{"formula": "rhombohedral TaWCo9Cu intermetallic", "sg": "R3m", "xc": "GGA-PBEsol", "cell volume per atom [A^3/atom]": 11.2}
{"formula": "monoclinic C3Cl3N3", "sg": "C2/c", "xc": "HSE06+D3(BJ)", "cell volume per atom [A^3/atom]": 17.4, "experiment": "C3Cl3N3 (Pmmn): volume = 21.63 Å³/atom (diffraction)"}
{"formula": "monoclinic C4H21NO6", "sg": "P21/m", "case": "at a pressure of 2 GPa", "xc": "r2SCAN+D4", "cell volume per atom [A^3/atom]": 6.9, "experiment": "C4H21NO6 (P21/m) at ambient pressure: volume = 8.44 Å³/atom (190 K, diffraction)"}
{"formula": "rhombohedral SrZn2Au2Al2 intermetallic", "sg": "R-3m", "xc": "GGA-PBEsol", "cell volume per atom [A^3/atom]": 20.1}
{"formula": "tetragonal Nb8Mn intermetallic", "sg": "I4/mmm", "xc": "HISS", "cell volume per atom [A^3/atom]": 17.1}
{"formula": "Ca8Pd", "sg": "Fm-3m", "xc": "mBEEF", "cell volume per atom [A^3/atom]": 41.5}
{"formula": "rhombohedral niobium tin platinum sulfide NbSnPtS6", "sg": "R3", "xc": "r2SCAN+rVV10", "cell volume per atom [A^3/atom]": 21.5}
{"formula": "tetragonal FeAlSn intermetallic", "sg": "I4mm", "xc": "MS1", "cell volume per atom [A^3/atom]": 15.5}
{"formula": "CuAg3Cd2Ge2S2Te6", "sg": "P1", "xc": "GGA-PBEsol", "cell volume per atom [A^3/atom]": 27.7}
{"formula": "tetragonal Nb4W5Mo intermetallic", "sg": "P4/mmm", "xc": "r²SCAN", "cell volume per atom [A^3/atom]": 16.6}
{"formula": "C6H8N10O10", "sg": "P-1", "case": "+1.6% biaxial strain in the (010) plane", "xc": "r2SCAN+D3(BJ)", "cell volume per atom [A^3/atom]": 10.0, "experiment": "unstrained C6H8N10O10 (P-1): volume = 10.11 Å³/atom (173 K, diffraction)"}
{"formula": "tetragonal manganese mononitride (MnN)", "sg": "I4/mmm", "case": "ε_biax = +2% in the (100) plane", "xc": "PET-OMat-S (machine-learned potential)", "cell volume per atom [A^3/atom]": 8.7}
{"formula": "W2As3", "sg": "C2/m", "xc": "PET-OMAD-S (machine-learned potential)", "cell volume per atom [A^3/atom]": 17.1}
{"formula": "orthorhombic RhCo3Ag2 intermetallic", "sg": "Amm2", "xc": "HSE", "cell volume per atom [A^3/atom]": 14.7}
{"formula": "tetragonal Ti3Ni2Zn intermetallic", "sg": "P4/mmm", "xc": "PET-OMat-S (machine-learned potential)", "cell volume per atom [A^3/atom]": 14.2}
{"formula": "rhombohedral TiSHCl", "sg": "R3m", "case": "ε_biax = +1.6% in the (0001) plane", "xc": "CHGNet 0.3.0+D3(BJ) (machine-learned potential)", "cell volume per atom [A^3/atom]": 15.0}